Simulation summary

[LDA] monoclinic Hf₃S₃Se₅Ta in Pm, #6 (remark: doubtful: it includes the strain energy of another functional's geometry): formation energy = -1.32 eV per atom
[r2SCAN+D3(BJ)] Sb2S3 in Pnma (remark: doubtful: it includes the strain energy of another functional's geometry): formation energy = -0.37 eV per atom [measured: formation enthalpy -141.8 kJ/mol (298 K)]
[GGA-PBE] α-quartz O₂Si in P3₁21, #152: formation energy = -2.78 eV per atom [measured: formation enthalpy -217 kcal/mol (α-quartz)]
[PBE+D3(BJ)] monoclinic Nb₂S₆Sn in C2/m, #12, 2D form, number of layers: 1: formation energy = -0.74 eV per atom
[GGA-PBEsol] orthorhombic NiPtSi₂ in Pmn2₁, #31: formation energy = -0.65 eV per atom
[MACE-MPA-0 (machine-learned potential)] tetragonal Cu₂Te₂Tl in I4/mmm, #139: formation energy = -0.18 eV per atom [measured: formation enthalpy -92.1 kJ/mol (at 298 K, by electromotive force measurements)]
[PBE+rVV10L] InGaSSe in Pm (remark: doubtful: it includes the strain energy of another functional's geometry): formation energy = -0.55 eV per atom
[GGA-PBE] Li2BaMgAs2O8 in P-3 (remark: doubtful: it includes the strain energy of another functional's geometry): formation energy = -2.01 eV per atom
[GGA-PBE] orthorhombic Ag₆CuLiO₄ in I222, #23: formation energy = -0.36 eV per atom
[r²SCAN] rhombohedral Al₂InO₆Sc in R3, #146: formation energy = -3.03 eV per atom
[optB88-vdW] orthorhombic C₃Li₂Na in Imm2, #44 (remark: doubtful: it includes the strain energy of another functional's geometry): formation energy = -0.06 eV per atom
[GGA-PBEsol] triclinic ordered PdSeTe₀.₇₅S₀.₂₅ in P1, #1: formation energy = -0.28 eV per atom